At the MACE-MPA-0 (machine-learned potential) level, AuHg2InS4 in Pmn21 shows a volume per atom of 26.7 Å³ per atom. According to HSE06, RbMnO4 in Pnma has a calculated largest gap near E_F of 3.585 eV and a calculated E_gap (HOMO-LUMO) of 3.585 eV. According to PET-MAD-S 1.6 (machine-learned potential), Ti3MoN2 in C2/m has a polycrystalline shear modulus in the Voigt-Reuss-Hill approximation of 97.72 GPa, a VRH Young's modulus of 253.6 GPa, a Poisson's ratio (Voigt–Reuss–Hill average) of 0.298, a longitudinal sound velocity v_l (polycrystalline) of 7.503 km/s, an aggregate shear-wave velocity V_S of 4.026 km/s and a Debye temperature Θ_D from the average sound velocity of 580.1 K. At the WC level, a (100)-oriented ordered Si0.5Ge0.5 surface in Pnnm (H-passivated thin film, t = 11.1 Å) shows a calculated electronic band gap of 1.11 eV. Experiment gives Si0.5Ge0.5 (alloy, amorphous) an optical gap of 1.43 eV (film, hydrogenated a-Si,Ge:H, about 50 at.% Ge, magnetron sputtered, Tauc plot). According to r2SCAN, Sr4Ca6Pd3Ir in P1 has a volume per atom of 31.9 Å³ per atom. At the HSE06 level, Nb6TeSe in Pm-3 shows an enthalpy of formation of -0.28 eV per atom. At the r2SCAN level, BaAu2Bi4 in P42/mnm shows a density of electronic states g(E) within roughly 0.4 eV on either side of the Fermi level of 0.428 states/eV per atom. At the DSH level, a neutral P monovacancy (V_P) in Al3P2Sb in Imm2 (54-atom simulation cell) shows a maximum local spin moment of 0.108 μB. According to r2SCAN, a neutral interstitial O atom (O_i) in In6Ga2N5As3 in P3m1 (48-atom simulation cell) has a largest displacement of a host atom of 2.210 angstrom. At the optB88-vdW level, Pd at the Ni position (Pd_Ni) in LaNiP in P63/mmc (1/12 substitution) shows a density of electronic states g(E) within roughly 0.4 eV on either side of the Fermi level of 0.570 states/eV per atom. At the AM05 level, a neutral O interstitial in Nb5Ge3 in P63/mcm (32-atom cell) shows a density of electronic states g(E) within roughly 0.4 eV on either side of the Fermi level of 0.626 states/eV per atom. At the PBEsol level, a (001) surface slab of MoCo2 (t_film ≈ 8 Å, surface ∥ parent {0001}_hex, Al replacing the outermost Co) shows a workfunction of 4.60 eV. At the HSE06 level, fcc Co shows a density of electronic states g(E) within roughly 0.4 eV on either side of the Fermi level of 0.439 states/eV per atom, a spin polarisation near the Fermi level of -64.15 % and a maximum local spin moment of 1.989 μB. In experiments on Co (cubic close-packed (fcc), nanocrystalline, Fm-3m), the ordered moment is 1.8 μB (film, 21.6 nm, for Co, 300 K, SQUID magnetometry). According to LDA (VWN), a (001) film of Sr3Rh4Zn2 (about 8 Å thick (on the ordered crystal's own axes)) has a density of electronic states g(E) within roughly 0.2 eV on either side of the Fermi level of 0.987 states/eV per atom. At the HSE12 level, C substituting for O (4-fold site) in MgCu2O3 in Pmmn (1 in 24) shows a density of electronic states g(E) within roughly 0.4 eV on either side of the Fermi level of 0.151 states/eV per atom. At the LDA level, a neutral Na vacancy in Na2Li2HfO4 in C2/m (27-atom cell) shows a total magnetic moment per cell of 1 μB and a maximum local spin moment of 0.221 μB. At the r2SCAN level, Ca2RuIrO6 in C2/m shows a calculated density of 6.882 g/cc, a mean nearest-neighbor separation of 2.069 angstrom, a unit-cell parameter a of 9.809 angstrom, a b lattice parameter of 3.160 angstrom, a cell parameter along the c axis of 7.308 angstrom and an angle β between the conventional lattice vectors a and c of 90.06 degrees. According to PET-OMat-S (machine-learned potential), Rh substituting for Ir (4-fold site) in BaIr2Sn2 in Cmme (1 in 12) has a substitutional energy of -0.53 eV. According to PBEsol+D3, BaGaAlSeS3 in Aem2 (remark: doubtful: it includes the strain energy of another functional's geometry) has an enthalpy of formation of -1.36 eV per atom. At the HSE06 level, a neutral Ni monovacancy (V_Ni) in CaMgNiGe2 in I-4m2 (25-atom simulation cell) shows a density of electronic states g(E) within roughly 0.4 eV on either side of the Fermi level of 0.302 states/eV per atom. According to HSE06, a (11-20)-oriented Sc4ZnC2Bi surface in P-6m2 (slab thickness = 5.0 Å) has a density of electronic states g(E) within roughly 0.2 eV on either side of the Fermi level of 0.342 states/eV per atom. According to r2SCAN+rVV10, V2OF4 in C2/c has an enthalpy of formation of -3.13 eV per atom. At the PET-MAD-S 1.6 (machine-learned potential) level, a (010)-oriented Sc4SbBi3 surface in P2/c (slab thickness = 8.3 Å) shows a surface energy γ of 0.97 J/m². According to PBEsol, Fe2Pd3Ni in C2/m has a magnetization M of 1.28 μB/atom. At the rVV10 level, HfTaS3Se in Pm shows a volume per atom of 22.0 Å³ per atom. According to HSE06, a (100)-oriented NbCuAl surface in I4mm (slab thickness = 7.2 Å) has a workfunction of 3.87 eV. According to HSE06, a (100)-oriented KGdTe4 surface in P4/nbm (slab thickness = 13.5 Å) has an ionization energy of 4.98 eV. At the SevenNet-l3i5 (machine-learned potential) level, a (100)-oriented HfFe4Ge2 surface in P42/mnm (slab thickness = 10.4 Å) shows a surface energy γ of 1.45 J/m². At the HSE06 level, a (001)-oriented Au8Cu surface in I4/mmm (slab thickness = 7.9 Å) (remark: doubtful) shows a workfunction of 4.86 eV. At the PBEsol level, Nb2CuC MAX phase shows a calculated electronic band gap of 0.00 eV. According to HSEsol, the (100) surface of SnSi2Ge3 in C2/m (17.2 Å film, hydrogen-capped) has a calculated minimum direct band gap of 1.092 eV. At the MACE-MPA-0 (machine-learned potential) level, Sb at the Te position (Sb_Te) (site 2 of 5) in ordered PbSn4Se2.5Te2.5 in P1 (1/10 substitution) shows a substitutional energy of 0.74 eV.